Computed values

1. BaCo2Ge (space group P63/mmc, no. 194): r2SCAN meta-GGA mean atomic volume 21.7 Å³ per atom
2. MnBAsO (space group Pmc21, no. 26): HSE06 hybrid DFT largest single-site spin moment (m_max) 4.134 μB
3. Sc2In2As3F3 (space group C2), on the lattice of Sc2In2P3F3: HSE06 hybrid DFT calculated band-gap energy 0.64 eV
4. Ca4TiSiO8 (space group Cmmm, no. 65): HSE06 hybrid DFT calculated band-gap energy 4.46 eV
5. Cs2InI5 (space group P4/mmm): r2SCAN meta-GGA (remark: doubtful) harmonic average of the effective mass of holes over crystal directions 0.907 m_e
6. Mo3Au2 (space group I4/mmm, no. 139): PET-MAD-S 1.6 (machine-learned potential) mean atomic volume 16.4 Å³ per atom
7. HfZrPtSe6 (space group Cm): r²SCAN+rVV10 mean atomic volume 24.1 Å³ per atom
8. AuAl8 (space group I4/mmm): r2SCAN meta-GGA unit cell dimension a 8.487 Å, c 3.977 Å, calculated density 4.785 g/cc, ⟨d_NN⟩ 2.816 Å, shortest Al–neighbor distance in the first coordination shell 2.813 Å, d_max from Al to its first coordination shell 2.837 Å
9. Ga2Se2Te (space group I41md), +0.75% biaxial strain in the (001) plane: MACE-MPA-0 (machine-learned potential) total energy per atom referenced to zero strain 0.564 meV atom⁻¹, mean in-plane stress σ_∥ (positive = tensile) 0.395 GPa
10. C14H9I (space group Pnma, no. 62): r²SCAN+D3(BJ) CBM effective mass 2.05 m_e
11. Hf5NbAl2C4 (space group P3m1, no. 156): DFT (PBEsol) ΔE_f -0.83 eV per atom
12. MgY2Zn2Cd2 (space group P1): PET-OMat-S (machine-learned potential) bulk elastic modulus 56 GPa
13. MgSe2 (space group Pnnm, no. 58): HSE06 hybrid DFT mean atomic volume 23.1 Å³ per atom
14. CsRbH2 (space group P4/mmm, no. 123), biaxial ε_∥ = -2.4%, (110) plane: PBEsol+D3(BJ) total energy per atom referenced to zero strain 3.499 meV atom⁻¹, mean in-plane stress σ_∥ (positive = tensile) -1.104 GPa
15. Cd5Hg2STe6 (space group Cm, no. 8), biaxial ε_∥ = +2.4%, (001) plane: HSE06 hybrid DFT mean atomic volume 34.4 Å³ per atom
16. Sr2Pd3CuBi4 (space group P-4m2, no. 115), [100] axis strained uniaxially by -2.4%: MACE-MPA-0 (machine-learned potential) mean atomic volume 25.7 Å³ per atom
17. TaNbV2GeSi (space group Pm, no. 6): DFT (PBEsol) density of states within about 0.4 eV of the Fermi energy 0.559 states/eV per atom
18. AgInTe2 (space group I-42d): optB86b-vdW (remark: doubtful: it includes the strain energy of another functional's geometry) ΔE_f -0.20 eV per atom [experiment: formation enthalpy -115.1 kJ/mol (powder, 298 K, solid-state EMF at 420-489 K)]
19. RuCu3Al5 (space group I-4m2, no. 119): PET-OMat-S (machine-learned potential) elastic tensor component C44 47.74 GPa, VRH Poisson's ratio 0.361, speed of sound (longitudinal, polycrystalline) 5.547 km s⁻¹, polycrystalline transverse sound velocity 2.591 km s⁻¹, Debye temperature from elastic constants 346.6 K
20. Pb5S2SeTe2 (space group I4mm, no. 107): DFT (PBEsol) calculated band-gap energy 0.46 eV
21. CsLaGe2O6 (space group P4/mmm, no. 123): SevenNet-0 (machine-learned potential) lowest zone-centre optic mode frequency (negative when imaginary) 91.06 cm^-1
22. CsSrCaO6I (space group R3): DFT (PBEsol) CBM effective mass 0.66 m_e
23. Fe8Co4SiGe3 (space group P-43m, no. 215): HSE06 hybrid DFT calculated band-gap energy 0.00 eV
24. Ni3Cu7 (space group C2/m, no. 12), biaxial ε_∥ = +3%, (010) plane: EAM (force field) mean atomic volume 11.9 Å³ per atom